Computed values

Formula  Space group  Case  Functional  Remark  Result  observed
KH  Fm-3m  -  GGA-PBEsol  doubtful; without LO-TO splitting  highest-frequency Γ mode without LO–TO splitting 470 cm-1  -
FeSrO2  P4/mmm  -  GGA-PBEsol  -  density 5.460 g/cc; mean NN distance 2.349 angstrom; lattice parameter a 3.370 angstrom; length of lattice vector c 4.698 angstrom; average distance from the Sr site to its 6 nearest neighbors 2.372 angstrom  a = 3.991, c = 3.475 Å (diffraction)
NbTa2P3  P-3m1  -  GGA-PBEsol  without LO-TO splitting  highest-frequency Γ mode without LO–TO splitting 377 cm-1  -
Ta3Al2C3Si2  R3m  -  GGA-PBE  -  near-Fermi-level density of states (DOS, window half-width ≈ 0.2 eV) 0.229 states/eV per atom  -
ReMo2PtS8  P3m1  -  GGA-PBE  doubtful: it includes the strain energy of another functional's geometry  formation energy from the elements -0.43 eV/atom  -
GaBPAs  P3m1  -  r²SCAN  -  formation energy from the elements -0.05 eV/atom  -
WS2  -  ultrathin sheet  GGA-PBE  -  lattice parameter a 3.186 angstrom; mean NN distance 2.420 angstrom; thickness d from the bottommost to the topmost atom 3.146 angstrom; shortest S–X distance (X in the first shell) 2.420 angstrom; longest S–X distance (X = first-shell neighbor) 2.420 angstrom  -
Pb2ZrBa3O9  P-3m1  on the lattice of Ba3ZrTi2O9  PW91  -  theoretical Eg (direct) 2.059 eV  -